Simulation summary

When SrSnS3 in Pnma is calculated with r2SCAN meta-GGA, the high-frequency dielectric constant is 7.06, the lattice contribution to the permittivity ε_latt is 9.91, the index of refraction (n) is 2.66, the double refraction is 0.239, the reflectivity below the band gap is 0.205 and the electronic contribution to the polarizability is 18.4 Å³ per formula unit.
We ran HSE06 hybrid DFT on CuS2O5 in C2/c, monoclinic and found that its high-frequency dielectric constant is 3.15, its index of refraction (n) is 1.77, its double refraction is 0.187, its reflectivity below the band gap is 0.078 and its electronic contribution to the polarizability is 10.7 Å³ per formula unit.
When GeMoO4 in I41md is calculated with r2SCAN+U and HSE06, the high-frequency dielectric constant is 6.92, the lattice contribution to the permittivity ε_latt is 10.6, the index of refraction (n) is 2.63, the double refraction is 0.219, the reflectivity below the band gap is 0.202 and the electronic contribution to the polarizability is 9.93 Å³ per formula unit.
We ran r2SCAN+U and HSE06 on MgCo2Mn2O8 in Imm2, orthorhombic and found that its high-frequency dielectric constant is 5.31, its lattice contribution to the permittivity ε_latt is 4.90, its index of refraction (n) is 2.30, its double refraction is 0.172, its reflectivity below the band gap is 0.156 and its electronic contribution to the polarizability is 18.6 Å³ per formula unit.
When sodium hexafluoroarsenate in Fm-3m, cubic is calculated with r2SCAN meta-GGA (remark: has imaginary modes), the high-frequency dielectric constant is 1.70, the index of refraction (n) is 1.30, the double refraction is 0.000, the reflectivity below the band gap is 0.017, the electronic contribution to the polarizability is 5.81 Å³ per formula unit and the highest polar LO phonon frequency is 748 cm⁻¹.
We ran r2SCAN and HSE06 on BaCu2F6 in P21/m, monoclinic and found that its high-frequency dielectric constant is 2.28, its lattice contribution to the permittivity ε_latt is 5.04, its index of refraction (n) is 1.51, its double refraction is 0.059, its reflectivity below the band gap is 0.041 and its electronic contribution to the polarizability is 9.44 Å³ per formula unit.
When NaNbS2 in P63/mmc is calculated with r2SCAN meta-GGA, the high-frequency dielectric constant is 10.6, the lattice contribution to the permittivity ε_latt is 1.50, the index of refraction (n) is 3.26, the double refraction is 1.349, the reflectivity below the band gap is 0.281 and the electronic contribution to the polarizability is 13.0 Å³ per formula unit.
We ran HSE06 hybrid DFT on InCr5S8 in C2/m, monoclinic and found that its high-frequency dielectric constant is 9.21, its index of refraction (n) is 3.03, its double refraction is 0.275, its reflectivity below the band gap is 0.254 and its electronic contribution to the polarizability is 45.1 Å³ per formula unit.
We ran HSE06 hybrid DFT on CsGdSiS4 in P212121, orthorhombic and found that its high-frequency dielectric constant is 4.23, its index of refraction (n) is 2.06, its double refraction is 0.196, its reflectivity below the band gap is 0.119 and its electronic contribution to the polarizability is 23.1 Å³ per formula unit.
We ran r2SCAN meta-GGA on TmMoO4F in P21/c, monoclinic and found that its high-frequency dielectric constant is 3.53, its lattice contribution to the permittivity ε_latt is 6.43, its index of refraction (n) is 1.88, its double refraction is 0.050, its reflectivity below the band gap is 0.093 and its electronic contribution to the polarizability is 10.3 Å³ per formula unit.
We ran HSE06 hybrid DFT on strontium nitride iodide in R-3m, rhombohedral and found that its high-frequency dielectric constant is 4.83, its index of refraction (n) is 2.20, its double refraction is 0.004, its reflectivity below the band gap is 0.140 and its electronic contribution to the polarizability is 14.2 Å³ per formula unit.
We ran r2SCAN meta-GGA on Ca3SiO in Imma and found that its high-frequency dielectric constant is 14.3, its lattice contribution to the permittivity ε_latt is 18.1, its index of refraction (n) is 3.79, its double refraction is 0.020, its reflectivity below the band gap is 0.339 and its electronic contribution to the polarizability is 20.2 Å³ per formula unit.
When barium zirconium borate in R-3, rhombohedral is calculated with HSE06 hybrid DFT, the high-frequency dielectric constant is 3.13, the index of refraction (n) is 1.77, the double refraction is 0.135, the reflectivity below the band gap is 0.077 and the electronic contribution to the polarizability is 13.0 Å³ per formula unit.
When ScAl7N8 in Cm, monoclinic is calculated with HSE06 hybrid DFT, the high-frequency dielectric constant is 4.39, the index of refraction (n) is 2.10, the double refraction is 0.038, the reflectivity below the band gap is 0.125 and the electronic contribution to the polarizability is 22.0 Å³ per formula unit.
We ran r2SCAN and r2SCAN+rVV10 on cadmium phosphorus triselenide in R-3, rhombohedral and found that its high-frequency dielectric constant is 7.09, its lattice contribution to the permittivity ε_latt is 4.85, its index of refraction (n) is 2.66, its double refraction is 0.500, its reflectivity below the band gap is 0.206 and its electronic contribution to the polarizability is 39.7 Å³ per formula unit.
When KCu(CO3)F in Pmc21, orthorhombic is calculated with HSE06 hybrid DFT, the high-frequency dielectric constant is 2.63, the index of refraction (n) is 1.62, the double refraction is 0.152, the reflectivity below the band gap is 0.056 and the electronic contribution to the polarizability is 7.54 Å³ per formula unit.
Experiment gives BaTiO3 (Pm-3m) a refractive index of 2.4 (cubic perovskite, single crystal, paraelectric phase). Experiment gives BaTiO3 (P4mm) an electronic permittivity of 5.8 (from n squared). Experiment gives BaTiO3 (tetragonal, P4mm) a size of the birefringence of 0.055 (single crystal, at 589 nm, 298 K). When cubic perovskite BTO is calculated with r2SCAN meta-GGA (remark: has imaginary modes), the high-frequency dielectric constant is 6.04, the index of refraction (n) is 2.46, the double refraction is 0.000, the reflectivity below the band gap is 0.178, the electronic contribution to the polarizability is 9.54 Å³ per formula unit and the highest polar LO phonon frequency is 661 cm⁻¹.
We ran HSE06 hybrid DFT on Zn2FeSbO6 in R3, rhombohedral and found that its high-frequency dielectric constant is 4.48, its index of refraction (n) is 2.12, its double refraction is 0.031, its reflectivity below the band gap is 0.128 and its electronic contribution to the polarizability is 13.6 Å³ per formula unit.
We ran r2SCAN meta-GGA on Ho3CuSnS7 in P63, hexagonal and found that its high-frequency dielectric constant is 7.14, its lattice contribution to the permittivity ε_latt is 8.32, its index of refraction (n) is 2.67, its double refraction is 0.011, its reflectivity below the band gap is 0.207 and its electronic contribution to the polarizability is 40.5 Å³ per formula unit.
We ran r2SCAN meta-GGA on Rb2PdF6 in Fm-3m, cubic and found that its high-frequency dielectric constant is 2.27, its lattice contribution to the permittivity ε_latt is 2.62, its index of refraction (n) is 1.51, its double refraction is 0.000, its reflectivity below the band gap is 0.041 and its electronic contribution to the polarizability is 11.0 Å³ per formula unit.
We ran PBEsol+U on Ho5Re2O12 in C2/m, monoclinic and found that its high-frequency dielectric constant is 5.55, its lattice contribution to the permittivity ε_latt is 11.6, its index of refraction (n) is 2.36, its double refraction is 0.449, its reflectivity below the band gap is 0.163 and its electronic contribution to the polarizability is 34.9 Å³ per formula unit.
When holmium hydride oxide in F-43m, cubic is calculated with HSE06 hybrid DFT, the high-frequency dielectric constant is 4.23, the index of refraction (n) is 2.06, the double refraction is 0.000, the reflectivity below the band gap is 0.119 and the electronic contribution to the polarizability is 4.43 Å³ per formula unit.
We ran r2SCAN meta-GGA on AlSnSbO6 in P-31c, trigonal and found that its high-frequency dielectric constant is 3.92, its lattice contribution to the permittivity ε_latt is 7.27, its index of refraction (n) is 1.98, its double refraction is 0.052, its reflectivity below the band gap is 0.108 and its electronic contribution to the polarizability is 11.3 Å³ per formula unit.
When SrCaMg2F8 in I-4, tetragonal is calculated with r2SCAN meta-GGA, the high-frequency dielectric constant is 2.07, the lattice contribution to the permittivity ε_latt is 10.7, the index of refraction (n) is 1.44, the double refraction is 0.004, the reflectivity below the band gap is 0.032 and the electronic contribution to the polarizability is 9.98 Å³ per formula unit.
When Sr2MnMoN4 in Pmmn is calculated with HSE06 hybrid DFT, the high-frequency dielectric constant is 6.13, the index of refraction (n) is 2.48, the double refraction is 0.245, the reflectivity below the band gap is 0.180 and the electronic contribution to the polarizability is 19.1 Å³ per formula unit.
Measurements on SrS (Fm-3m) find an electronic permittivity of 4.4 (rock-salt) and a refractive index of 2.107 (at 589 nm, tabulated sodium D-line value). We ran r2SCAN and r2SCAN+rVV10 on rock-salt SrS in Fm-3m and found that its high-frequency dielectric constant is 4.29, its lattice contribution to the permittivity ε_latt is 5.89, its index of refraction (n) is 2.07, its double refraction is 0.000, its reflectivity below the band gap is 0.122 and its electronic contribution to the polarizability is 6.80 Å³ per formula unit.
When Mg2ZnP2 in P3m1, trigonal is calculated with r2SCAN meta-GGA, the high-frequency dielectric constant is 9.30, the lattice contribution to the permittivity ε_latt is 14.4, the index of refraction (n) is 3.05, the double refraction is 0.073, the reflectivity below the band gap is 0.256 and the electronic contribution to the polarizability is 16.0 Å³ per formula unit.
We ran HSE06 hybrid DFT on GaAs3O9 in Cc and found that its high-frequency dielectric constant is 2.98, its index of refraction (n) is 1.73, its double refraction is 0.020, its reflectivity below the band gap is 0.071 and its electronic contribution to the polarizability is 16.5 Å³ per formula unit.
When 3R-silver aluminum oxide is calculated with r2SCAN meta-GGA, the high-frequency dielectric constant is 5.31, the lattice contribution to the permittivity ε_latt is 4.72, the index of refraction (n) is 2.30, the double refraction is 0.099, the reflectivity below the band gap is 0.156 and the electronic contribution to the polarizability is 6.20 Å³ per formula unit.
When Ni5O6 in C2/m, monoclinic is calculated with HSE06 hybrid DFT, the high-frequency dielectric constant is 6.57, the index of refraction (n) is 2.56, the double refraction is 0.347, the reflectivity below the band gap is 0.192 and the electronic contribution to the polarizability is 16.4 Å³ per formula unit.
We ran HSE06 hybrid DFT on BiMnO(AsO4) in P-1, triclinic and found that its high-frequency dielectric constant is 3.94, its index of refraction (n) is 1.98, its double refraction is 0.105, its reflectivity below the band gap is 0.109 and its electronic contribution to the polarizability is 13.2 Å³ per formula unit.
We ran HSE06 hybrid DFT on BaMgSiS4 in P21/m and found that its high-frequency dielectric constant is 4.46, its index of refraction (n) is 2.11, its double refraction is 0.051, its reflectivity below the band gap is 0.128 and its electronic contribution to the polarizability is 21.3 Å³ per formula unit.